Calculated properties

When a (041)-oriented KScTe3Zn surface (Cmcm, no. 63) is calculated with r²SCAN+rVV10, the surface energy is 0.41 J/m².
When marcasite FeS2 (Pnnm, no. 58) is calculated with HSE06, the computed least direct gap is 2.92 eV.
We ran HSE06 on Ag2BInSe4 (I-4, no. 82) and found that its computed least direct gap is 1.63 eV and its computed band gap with spin-orbit coupling is 1.50 eV.
When LiO8Sb3 (P21/c, no. 14) is calculated with a fit to the RPA's screening (on r²SCAN's bands), the inverse range of the screening is 1.42 Å⁻¹.
When Al2Dy5In (I4/mcm, no. 140) is calculated with r2SCAN, the density is 7.43 g/cm³, the energy above competing phases is 5 meV/atom and the states at Fermi level is 0.78 per eV per atom.
We ran the study of doping limits (r²SCAN, against HSE06's band edges) on CuGe12Si16Sb3 (P1) and found that its n-type doping limit below the conduction-band bottom is 0.84 eV and its p-type doping limit above the valence-band top is 0.02 eV.
When 2H-AlCuO2 (P63/mmc, no. 194) is calculated with r²SCAN+rVV10, the bulk modulus is 192 GPa. In experiments on AlCuO2 (R-3m), the bulk modulus is 200 GPa (high-pressure X-ray diffraction).
When HfTi2N2 (Immm) is calculated with r²SCAN+rVV10, the shear modulus is 144 GPa and the Young's modulus is 354 GPa.
We ran r2SCAN on CN3Ti6 (P21/m, no. 11) and found that its formation energy is -1.39 eV per atom.
When Na2Re3Se6 (C2/c, no. 15) is calculated with HSE06, the computed band gap is 2.02 eV.
We ran G0W0@r²SCAN, with the vacuum from r²SCAN on a (110)-oriented surface of diopside (CaMgO6Si2) (C2/c, no. 15) and found that its electron affinity by G0W0 at the most stable face is 1.13 eV and its ionisation energy by G0W0 at the most stable face is 9.67 eV.
We ran r2SCAN on Ti4ON3 (Pm-3m) and found that its magnetic moment is 0.00 μB per atom.
When Cu2HgSSiTe3 (Cm, no. 8) is calculated with r²SCAN+rVV10, the bulk modulus is 60 GPa.
We ran r²SCAN+rVV10 on Mg3Se4Zn (Pmn21, no. 31) and found that its formation energy is -1.29 eV per atom.
We ran r²SCAN+rVV10 on NaLi2AsO4 (Pmn21) and found that its magnetic moment is 0.00 μB per atom.
When PbY2I2 (R-3m) is calculated with r²SCAN+rVV10, the shear modulus is 15 GPa and the Young's modulus is 37 GPa.
We ran r²SCAN+rVV10 on a (10-11)-oriented Ag3PmTe3 surface (R-3, no. 148) and found that its surface energy is 0.47 J/m².
We ran r2SCAN on Bi3OSr5 (Pnma, no. 62) and found that its magnetic moment is 0.00 μB per atom.
When In2S2Te (I41md, no. 109) is calculated with DD-r²SCANH with spin-orbit coupling, the excess of the least direct gap over the band gap by DD-r2SCANH is 0.00 eV.
When Ru2MoAl (Fm-3m) is calculated with r2SCAN, the largest atomic moment is 0.43 μB, the magnetisation is 0.00 T, the size of the spin polarisation at Fermi level is 0.00 % and the lead of parallel spins over the best other order is -7 meV per magnetic atom.
We ran r²SCAN+rVV10 on As2O3 (P21, no. 4) and found that its formation energy is -1.29 eV per atom. Experiment gives As2O3 (porcelain-like) a formation enthalpy of -156.4 kcal/mol (from crystalline arsenic).
When calcite-type NNaO3 is calculated with HSE06, the computed least direct gap is 5.45 eV.
When Ni4O8Sr (R-3m, no. 166) is calculated with r²SCAN+U, with HSE06's ε∞, the static dielectric constant is 10.0.
When BiSb2Te3 (P-3m1, no. 164) is calculated with LDA, the shear modulus is 28 GPa and the Young's modulus is 71 GPa.
We ran r2SCAN on Sr2Zn3 (Cmcm, no. 63) and found that its formation energy is -0.23 eV per atom.
We ran r2SCAN on H14NaO24P8Sc3 (P-1, no. 2) and found that its magnetic moment is 0.00 μB per atom.
We ran derived from the study of a defect (r²SCAN, against HSE06's band edges), and from the study of self-trapping (r²SCAN, with the carrier's self-interaction removed) on tetragonal BaO2 (I4/mmm, no. 139) and found that its cost of replacing a hole by a proton is 0.73 eV.
When Ca2O4Sn (Pbam, no. 55) is calculated with QSGW, the least direct gap by QSGW is 6.56 eV. As measured, it has a band gap of 5.05 eV.
When a (151)-oriented In2Sc surface (Cmmm, no. 65) is calculated with r2SCAN, the work function is 3.94 eV.
We ran the study of adsorption in HSE06+D4 (starting from r²SCAN+rVV10's structures) on the (10-1) surface of YBiS3 (P21/m) and found that its adsorption energy of O by HSE06+D4 is 1.28 eV, its adsorption energy of S by HSE06+D4 is -0.08 eV and its adsorption energy of O less that of S by HSE06+D4 is 1.36 eV.
When a (0001)-oriented rhombohedral Sb2Te3 surface (R-3m, no. 166) is calculated with r2SCAN, the surface energy is 0.05 J/m².
When AsNaS2 (P21/c, no. 14) is calculated with HSE06, the computed band gap is 2.07 eV. Measurements on AsNaS2 (P21/c) find a band gap of 2.23 eV.